First-principles data

Within r2SCAN, Pb3Sn2S3Se2 in R3m, No. 160 (at 1 gigapascals) is found to have a lattice parameter a of 4.212 Å, a c lattice constant of 51.58 Å, a volumetric mass density of 6.997 g cm⁻³, a mean nearest-neighbour distance of 2.947 Å, a shortest Se–neighbor distance in the first coordination shell of 2.996 Å and a longest Se–X distance (X = first-shell neighbor) of 3.043 Å.
Within LDA, ramsdellite TiO2 in Pnma (at 5 GPa) is found to have a volume of 10.1 Å³/atom. As measured, TiO2 (Pnma) at ambient pressure has a volume of 11.43 Å³/atom (diffraction).
Sb4Se4Br3Cl in P3m1, No. 156 was studied in HSE03 (remark: doubtful: it includes the strain energy of another functional's geometry), where its ΔE_mix vs. P3m1 SbSeCl and P3m1 SbSeBr equals 0.042 meV/atom.
Fr2KInH2F4 in I4/mmm, No. 139 (constrained to the Fr2KBiH2F4 lattice) was studied in rev-vdW-DF2, where its theoretical direct gap E_g,dir equals 4.566 eV.
Within LDA, ordered Ba0.75Ca0.25Te in Cmmm, No. 65 is found to have a volume of 38.0 Å³/atom.
Within r2SCAN, CuRhO2 in P6_3/mmc, No. 194 is found to have a volumetric mass density of 7.010 g cm⁻³, a mean nearest-neighbour distance of 1.887 Å, a lattice parameter a of 3.088 Å, a c lattice constant of 11.38 Å and an average Cu-site bond length (2 nearest neighbors) of 1.833 Å.
Within LDA, LaCuGe3 in I4mm is found to have a near-Fermi-level density of states (DOS, window half-width ≈ 0.2 eV) of 0.348 states/eV per atom.
Within HSE06, IrGaGe in F-43m, No. 216 is found to have a volume of 17.0 Å³/atom.
Within r2SCAN, SrZnSi2N4 in I-4, No. 82 is found to have a direction-averaged hole mass m_h (harmonic mean) of 1.700 m₀.
YCd2AsO6 in R3, No. 146 was studied in SevenNet-0 (machine-learned potential), where its modulus of rigidity (Hill average) equals 61.59 GPa, its E_Hill equals 161.1 GPa, its C11 equals 265.5 GPa, its C12 equals 127.1 GPa, its C13 equals 98.38 GPa and its C33 equals 148.0 GPa.
Within r²SCAN0, PbMgSeTe in R3m, No. 160 is found to have a theoretical E_gap of 1.73 eV.
Sc3N2 in C2/m, No. 12 was studied in PBEsol, where its volume equals 13.8 Å³/atom.
BeCd3Se2Te2 in Cmm2, No. 35 was studied in LAK, where its theoretical direct gap E_g,dir equals 1.573 eV.
Within WC, Ba2CdBiAs in Cmc2_1, No. 36 is found to have a volume of 35.0 Å³/atom.
L10 PtMn (uniaxial [001] strain of +1.6%, laterally clamped) was studied in HSE06, where its ΔE vs. the undeformed cell equals 2.655 meV/atom and its uniaxial tensile stress (negative in compression) equals 3.537 GPa.
Within r2SCAN, SrCa2Sb2 in P-3m1, No. 164 is found to have a Debye temperature (elastic) of 222.3 K.
tungsten(IV) oxide in Fm-3m, No. 225 (+1% (001) biaxial strain) was studied in HSE06, where its theoretical E_gap equals 0.00 eV.
TiMo2B4 in Immm, No. 71 was studied in PBEsol, where its volume equals 9.4 Å³/atom.
V3S2 in I4/mmm, No. 139 was studied in PBEsol+DMFT, where its maximum long-time d-shell magnetic moment in the paramagnetic phase equals 0.208 Bohr magnetons, its max. instantaneous d moment equals 1.852 Bohr magnetons and its mass enhancement m*/m equals 1.271.
Bi2Te2O7 in C2/m, No. 12 was studied in HSE06, where its theoretical E_gap equals 3.61 eV.
Within optB86b-vdW, RuCuAl in I4mm is found to have a formation energy per atom of -0.16 eV per atom.
NbNi3 in Pm-3n, No. 223 was studied in r²SCAN+rVV10, where its near-Fermi-level density of states (DOS, window half-width ≈ 0.2 eV) equals 0.900 states/eV per atom.
Within HSEsol+SOC, β-W-type Nb3In (at 6 gigapascals) is found to have a theoretical E_gap of 0.00 eV. As measured, Nb3In (Pm-3n) at ambient pressure has a band gap of 0 eV (a metal, no gap).
Ba3NF3 in P2_1/m, No. 11 was studied in HISS+SOC, where its theoretical direct gap E_g,dir equals 2.990 eV.
Within PET-OMat-S (machine-learned potential), HfMoSn2S8 in C2/m, No. 12 is found to have a volume of 23.7 Å³/atom.
NbPd in Pmma, No. 51 was studied in LDA, where its near-Fermi-level density of states (DOS, window half-width ≈ 0.2 eV) equals 0.951 states/eV per atom and its Fermi velocity averaged over the Fermi surface equals 3.736 10⁵ m/s.
Within HSE06, La3Au3SbP2H3 in R3, No. 146 is found to have a theoretical direct gap E_g,dir of 0.810 eV.
ScAlN2 in R-3m (+1% biaxial strain in the (0001) plane) was studied in r2SCAN, where its lattice parameter a equals 3.063 Å, its c lattice constant equals 29.60 Å, its volumetric mass density equals 4.143 g cm⁻³, its mean nearest-neighbour distance equals 2.140 Å, its shortest Al–neighbor distance in the first coordination shell equals 2.093 Å and its longest Al–X distance (X = first-shell neighbor) equals 2.113 Å.
Within PBEsol, Ba2LaPdO6 in Fm-3m, No. 225 (remark: without LO-TO splitting) is found to have a top zone-centre optical mode of 700 cm⁻¹.
Mg3Cd2ZnTe6 in P-4m2, No. 115 was studied in r2SCAN, where its electron effective mass m* equals 0.16 m₀.
CsTlBr2 in R-3m, No. 166 was studied in PET-OMAD-S (machine-learned potential), where its K_0 equals 17 GPa.
Within r2SCAN, orthorhombic PtSi in Pnma is found to have a near-Fermi-level density of states (DOS, window half-width ≈ 0.2 eV) of 0.228 states/eV per atom.